Calculated properties

Task: estimate the rMS-RPBEl result for V2Ru (space group I4/mmm, No. 139).
Answer: average volume per atom 13.3 Å^3/atom

Task: estimate the rev-vdW-DF2 result for GeNb2GaSb2 (space group P-4m2, No. 115).
Answer: average volume per atom 19.7 Å^3/atom

Q: What does GGA-PBEsol give for LiS8 (space group C2)?
A: The average volume per atom is 20.5 Å^3/atom.

Q: What does r²SCAN give for Ag4Zn2InGa (space group Cmmm, No. 65) (+1.5% uniaxial strain along [001])?
A: The average volume per atom is 17.1 Å^3/atom.

Task: estimate the GGA-PBEsol result for NaDyS2 (space group R-3m) (+1% biaxial strain in the (11-20) plane).
Answer: average volume per atom 22.3 Å^3/atom

Task: estimate the SOGGA11 result for MgBePb2As4 (space group I-4, No. 82).
Answer: average volume per atom 25.9 Å^3/atom

Q: What does GGA-PBEsol give for MgCdO2 (space group R3m, No. 160) (+3.6% biaxial strain in the (0001) plane)?
A: The average volume per atom is 14.6 Å^3/atom.

Q: What does MS1 give for LuInB2O6 (space group R-3)?
A: The average volume per atom is 11.0 Å^3/atom.

Task: estimate the r²SCAN result for Cu3C (space group P6322, No. 182).
Answer: average volume per atom 10.9 Å^3/atom

Task: estimate the r²SCAN result for Sc2InN3 (space group I4/mmm) (at 10 GPa).
Answer: average volume per atom 11.4 Å^3/atom

Q: What does r²SCAN give for Li2PbGeSe2S2 (space group Fmm2, No. 42)?
A: The average volume per atom is 22.4 Å^3/atom.

Q: What does r2SCAN+SOC give for Ba2Ca2Au4As3P (space group Cm, No. 8)?
A: The average volume per atom is 24.3 Å^3/atom.

Task: estimate the GGA-PBEsol result for TiMoGe (space group Pmmn, No. 59).
Answer: average volume per atom 15.5 Å^3/atom

Task: estimate the rVV10 result for TlBiCl6 (space group P312, No. 149).
Answer: average volume per atom 29.7 Å^3/atom

Q: What does MACE-MPA-0 (machine-learned potential) give for InSbTeO6 (space group P312, No. 149)?
A: The average volume per atom is 16.6 Å^3/atom.

Task: estimate the MACE-MPA-0 (machine-learned potential) result for AgSnF6 (space group P-1, No. 2).
Answer: average volume per atom 16.8 Å^3/atom
Experimentally, it has a volume of 14.73 Å³/atom (diffraction).